DFT results

compound & space group & system & theory & remark & theoretical VBM–CBM gap [eV] & observed \\
\hline
Hf4ZrSe10 & C2/m & sheet, 2 layers & DFT (LDA) & - & 0.49 & - \\
chalcopyrite AGS(110) surface & #122 & 10.0 Å slab & HSE06@PBE & - & 2.80 & bulk AgGaS2 (chalcopyrite, I-42d): band gap = 2.73 eV (300 K) \\
beta-digallium triselenide(010) surface & #9 & 11.7 Å slab & DFT-PBE & - & 1.37 & bulk Ga2Se3 (β, Cc): band gap = 1.98 eV (300 K, indirect, optical absorption) \\
zirconium platinum germanide ZrPtGe2 & #31 & (100) facet, 6.1 Å slab & DFT (LDA) & - & 0.00 & - \\
magnesium zinc oxide MgZnO2 & #156 & (11-20) facet, 6.6 Å slab & DFT-PBE & - & 2.08 & MgZnO2 (alloy, P63mc): band gap = 4.5 eV (film) \\
Mn (manganese metal) & #225 & (111) facet, 10.1 Å slab & DFT-PBEsol & doubtful & 0.00 & bulk Mn (β, P4132): band gap = 0 eV (metallic, no gap) \\
β-gallium(II) selenide & #194 & 2D form, 2 layers thick & HSE06@PBE & - & 2.37 & GaSe (P63/mmc): optical gap = 3.3 eV (nanostructure, 1 layer, cathodoluminescence) \\
Pd4Sb4TeSe3 & #146 & - & DFT-PBEsol & - & 0.00 & - \\